First-principles data

Al-doped rutile TiO2 with 2 Al replacing Ti and 1 O vacancy per 8 formula units (most stable of the arrangements considered, (110) epilayer, 50% of the pseudomorphic strain on RuO2, symmetry Cm, ideal rutile lattice directions, a no longer than b) was studied in GGA-PBEsol (remark: not checked against measurements), where its unit cell parameter a equals 4.509 Å, its unit-cell edge length b equals 4.509 Å, its unit-cell edge length c equals 3.021 Å, its Vf.u. equals 30.70 Å3 and its maximum lattice angle deviation from 90° equals 1.9 degrees.
Within r²SCAN, ZrSi2-type LuGe2 (lattice parameters ordered b > a > c) is found to have a unit-cell parameter a of 3.948 Å, a cell parameter along the b axis of 15.801 Å and a cell parameter along the c axis of 3.840 Å.
orthorhombic ReCoB in Pnma, No. 62 (lattice constants ordered as b < a < c) was studied in r²SCAN, where its unit-cell parameter a equals 5.599 Å, its cell parameter along the b axis equals 3.241 Å and its cell parameter along the c axis equals 6.466 Å. Experimentally, ReCoB (Pnma) has a = 5.648, b = 3.221, c = 6.554 Å (diffraction, on the paper's own axes).
Within GGA-PBEsol, zinc blende GaN co-doped with 33.3% Ca and 16.7% Ta on the cation sites (zero stress, one Ga24Ca16Ta8N48 special quasirandom structure (SQS)) (remark: not checked against measurements) is found to have an a lattice parameter of 4.794 Å.
Within r2SCAN+rVV10, Y,Ta-codoped polar orthorhombic Hf0.5Zr0.5O2 (Pca2₁) with 3.12% Y and 3.12% Ta on the cation sites (zero stress, one Hf15Zr15YTaO64 special quasirandom structure (SQS)) (remark: not checked against measurements) is found to have an a lattice parameter of 5.254 Å, a cell parameter b of 5.045 Å and a cell parameter c of 5.068 Å.
Within r²SCAN, polar orthorhombic (Pca21) HfO2 with Al on 6.25% of the cation sites and Nb on 6.25% of the cation sites (stress-free, one quasi-random Hf28Al2Nb2O64 cell) (remark: not checked against measurements) is found to have an a lattice parameter of 5.257 Å, a cell parameter b of 4.991 Å and a cell parameter c of 5.036 Å.
wurtzite AlN with 8.33% Sc on the cation sublattice ((0001)-oriented film at +2% biaxial strain, single Al44Sc4N48 special quasirandom structure) was studied in GGA-PBEsol (remark: not checked against measurements), where its a lattice parameter equals 3.213 Å and its cell parameter c equals 4.910 Å.
Within r2SCAN+rVV10, (La, Mo) co-doped rutile TiO2 with 2 La and 1 Mo on Ti sites in 8 formula units (minimum-energy configuration among those examined, no residual stress, sp. gr. P1, rutile parent-cell axes (a ≤ b)) (remark: not checked against measurements; the rutile cell is partly reconstructed) is found to have a unit cell parameter a of 4.981 Å, a unit-cell edge length b of 5.037 Å, a unit-cell edge length c of 3.260 Å, a Vf.u. of 39.52 Å3 and a maximum lattice angle deviation from 90° of 11.1 degrees.